DFT results

rVV10 gives Bi$_{2}$OS$_{2}$ (No. 129) an a-axis length of 4.009 Å and a cell length c of 14.16 Å. As measured, it has a = 3.961, c = 13.802 Å (tetragonal layered, CeOBiS2 type, 300 K, synchrotron powder XRD). r2SCAN gives MoW$_{6}$ (No. 69) an a-axis length of 3.164 Å, a b lattice parameter of 4.481 Å and a cell length c of 31.35 Å. HSE06 gives S substituting for O (site 3 of 3) in Lu$_{2}$Ge$_{2}$O$_{7}$ (lutetium pyrogermanate) (No. 12) (1 in 21) an a-axis length of 6.917 Å, a b lattice parameter of 9.189 Å, a cell length c of 4.964 Å, an average nearest-neighbor distance at the doped site of 2.126 Å and a volume change per atom of 2.455 %. HSE06 gives Br substituting for O (3-fold site) in M-YTaO4 (C2/c) (1 in 16) an a-axis length of 7.043 Å, a b lattice parameter of 11.18 Å, a cell length c of 5.108 Å, an average nearest-neighbor distance at the doped site of 2.546 Å and a volume change per atom of 5.551 %. r2SCAN gives vanadium substituting for Ta (site 2 of 3) in Al$_{2}$C$_{4}$Ta$_{5}$Ti (No. 164) (1 in 20) an a-axis length of 3.079 Å, a cell length c of 18.97 Å, an average distance from the impurity site to the 3 nearest atoms of 2.097 Å and a volume change per atom of -0.628 %. r2SCAN predicts that Bi substituting for Ti (site 2 of 2) in HfO$_{8}$SiTi$_{2}$ (No. 35) (1 in 4) has an a-axis length of 6.512 Å, a b lattice parameter of 6.562 Å, a cell length c of 6.076 Å, an average distance from the impurity site to the 6 nearest atoms of 2.185 Å and a volume change per atom of 5.563 %. r²SCAN+rVV10 predicts that Si$_{2}$Te (No. 63) has an a-axis length of 3.977 Å, a b lattice parameter of 20.36 Å, a cell length c of 3.832 Å, a ρ of 3.934 g/cm³, a mean nearest-neighbor separation of 2.418 Å and a mean interlayer spacing ⟨d⟩ of 10.18 Å. r2SCAN gives In4Al2N5P (P3m1) an a-axis length of 3.517 Å and a cell length c of 17.20 Å.